First-principles data

## orthorhombic In<sub>3</sub>Ga<sub>2</sub>P<sub>3</sub>As<sub>2</sub> (100) surface in Imm2, #44, 4.1 Å thin film
RPBE results
CBM depth below vacuum: 3.61 eV

## monoclinic Mo<sub>3</sub>S<sub>4</sub>Se<sub>2</sub> in Cm, #8, ultrathin sheet, 2 monolayers
PBE+D3(BJ) results
remark: doubtful
CBM depth below vacuum: 3.72 eV

## trigonal PtS<sub>2</sub> in P-3m1, #164, ultrathin sheet, layer number N = 1
DFT (LDA) results
CBM depth below vacuum: 4.84 eV

## monoclinic AlBN<sub>2</sub> (010) surface in Cm, #8, 4.0 Å thin film
DFT (PBEsol) results
CBM depth below vacuum: 3.77 eV

## scheelite-type SrMoO4 in I41/a, (001) surface, 6.1 Å film
DFT (PBE) results
CBM depth below vacuum: 3.27 eV

## monoclinic ZnTiMoO<sub>6</sub> (010) surface in Cm, #8, 3.7 Å thin film
DFT (PBE) results
CBM depth below vacuum: 4.52 eV

## Ge (001) surface, 8.5 Å thick hydrogen-passivated film
LAK results
CBM depth below vacuum: 3.09 eV

## MoS<sub>2</sub>, P<sub>S</sub> in a sheet, x_P = 7.14%
DFT (PBEsol) results
CBM depth below vacuum: 5.90 eV

## cubic CsRbSnBr<sub>6</sub> (110) surface in F-43m, #216, 15.7 Å thin film
PBE+D3(BJ) results
CBM depth below vacuum: 4.93 eV

## rock-salt PbSe (001) surface, 15.3 Å thin film
PW91 results
CBM depth below vacuum: 3.84 eV
experiment: PbSe (Fm-3m): electron affinity = 4.2 eV

## trigonal ScGaN<sub>2</sub> (11-20) surface in P3m1, #156, 8.4 Å thin film
DFT (PBEsol) results
CBM depth below vacuum: 2.55 eV

## cubic Cu<sub>4</sub>OSe (110) surface in P-43m, #215, 13.2 Å thin film
DFT (PBE) results
CBM depth below vacuum: 4.68 eV

## GeSiN2O in P21, (100) surface, 4.8 Å film
PBE0@PBE results
CBM depth below vacuum: 3.41 eV

## SnSi3C4 in P3m1, (11-20) surface, 6.4 Å film
DFT (PBE) results
CBM depth below vacuum: 4.23 eV

## tetragonal SiSe<sub>2</sub> (110) surface in I-42d, #122, 6.0 Å thin film
DFT (PBE) results
CBM depth below vacuum: 4.29 eV

## trigonal B<sub>2</sub>AsSb (11-20) surface in P3m1, #156, 3.6 Å thin film
HSEsol results
CBM depth below vacuum: 4.11 eV

## rhombohedral BiSbS<sub>3</sub> in R3m, #160, ultrathin sheet, 3 monolayers
DFT (LDA) results
remark: doubtful
CBM depth below vacuum: 5.57 eV

## trigonal Al<sub>3</sub>P<sub>2</sub>As (11-20) surface in P3m1, #156, 7.9 Å thin film
RPBE+D3 results
CBM depth below vacuum: 4.19 eV

## GaN (10-10) surface, 8.3 Å thin film
DFT (PBE) results
CBM depth below vacuum: 4.42 eV
experiment: electron affinity = 4.06 eV ((10-10) face, scanning tunnelling spectroscopy in vacuum)

## alpha-PbO2-type GeO<sub>2</sub> (001) surface, 4.8 Å thin film
DFT (PBE) results
CBM depth below vacuum: 5.00 eV

## rhombohedral BeCdSSe (11-20) surface in R3m, #160, 7.7 Å thin film
PBE+D3(BJ) results
CBM depth below vacuum: 3.68 eV

## beta-Ge<sub>3</sub>N<sub>4</sub> (0001) surface, 7.7 Å thin film
DFT (LDA) results
CBM depth below vacuum: 5.30 eV

## rhombohedral Li<sub>2</sub>TaNbO<sub>6</sub> (11-20) surface in R-3, #148, 5.2 Å thin film
HSE06@PBE results
remark: doubtful: the cells may differ in a second way, such as a distortion that only some of them made, so their differences needn't come from the stated change
CBM depth below vacuum: 2.28 eV

## InAs, thin (110)-oriented layer, thickness t ≈ 9 Å
DFT (LDA) results
CBM depth below vacuum: 4.45 eV

## In5P4As in R3m, (11-20) surface, 4.2 Å film
AM05 results
CBM depth below vacuum: 3.32 eV

## W<sub>2</sub>Mo<sub>2</sub>Te<sub>5</sub>Se<sub>3</sub>, ultrathin sheet
DFT (PBE) results
remark: doubtful
CBM depth below vacuum: 3.62 eV

## tetragonal SnS<sub>2</sub> (110) surface in I-42d, #122, 6.1 Å thin film
DFT (PBEsol) results
CBM depth below vacuum: 5.36 eV
experiment: SnS2 (P-3m1): electron affinity = 4.16 eV (single crystal, 300 K, slight surface contamination, possible band bending, XPS and IPES)

## thortveitite-type In<sub>2</sub>Si<sub>2</sub>O<sub>7</sub> (110) surface, 15.7 Å thin film
DFT (PBE) results
CBM depth below vacuum: 5.10 eV

## AlSb (110) surface, 13.1 Å thin film
hybrid DFT (HSE06) results
CBM depth below vacuum: 3.96 eV
experiment: electron affinity = 3.65 eV (single crystal, (110) face, photoelectric threshold minus gap)

## Ti<sub>4</sub>S<sub>4</sub>TeSe<sub>3</sub>, ultrathin sheet
DFT (PBEsol) results
remark: doubtful
CBM depth below vacuum: 5.54 eV

## YOCl, sheet
DFT (PBE) results
CBM depth below vacuum: 2.32 eV

## Mo2SeS3 in Cm, sheet, 1 layer
PBE+D3(BJ) results
CBM depth below vacuum: 4.03 eV